DFT results

1. wurtzite CdS (P63mc): HSE theoretical Eg 2.14 eV; vs lab value: band gap 2.42 eV (wurtzite, at Γ)
2. monoclinic TiSnPt2S8 (C2/m, monoclinic): GFN1-xTB (tight binding) (remark: doubtful: it relaxed to a cell whose proportions differ from the given one's by over 8%) compression modulus 32 GPa
3. rock-salt LiI: PBE0@PBE theoretical lowest direct bandgap 6.175 eV; vs lab value: band gap 6.1 eV (rock salt, mostly low-temperature values)
4. trigonal NiCo2Si6 (P-3m1, trigonal): r²SCAN V/N 12.6 Å3/atom
5. Fe4Ta4Si7 (I4/mmm): GGA-PBE ΔHf -0.57 eV per atom
6. orthorhombic RuMoSi4 (Cmme, orthorhombic), lattice parameters set to NbMoSi4 values: r²SCAN near-Fermi-level density of states (DOS, window half-width ≈ 0.4 eV) 0.186 states/eV per atom
7. IrAsI, 2D sheet, under an in-plane biaxial strain of -3%: GGA-PBEsol (remark: doubtful) work function φ 4.42 eV
8. orthorhombic Ta3TiSi8 (C222, orthorhombic), uniaxial strain ε = +2.4% along [010]: MACE-MPA-0 (machine-learned potential) V/N 14.6 Å3/atom
9. orthorhombic Ti3Mo5N8 (Pmm2, orthorhombic): r²SCAN near-Fermi-level density of states (DOS, window half-width ≈ 0.4 eV) 0.305 states/eV per atom
10. wurtzite InN, biaxially strained by -0.75% in the (10-10) plane: PET-OMat-S (machine-learned potential) V/N 15.9 Å3/atom; vs lab value: unstrained InN (P63mc): volume 15.39 Å³/atom (diffraction)
11. Sb2WO6 (Aea2): HSE06@PBE theoretical lowest direct bandgap 2.346 eV; vs lab value: Sb2WO6 (P-1): band gap 2.38 eV (nanostructure, UV-vis absorption edge of a suspension)
12. hexagonal NaNbO2 (P6_3/mmc, hexagonal): GGA-PBE compression modulus 144 GPa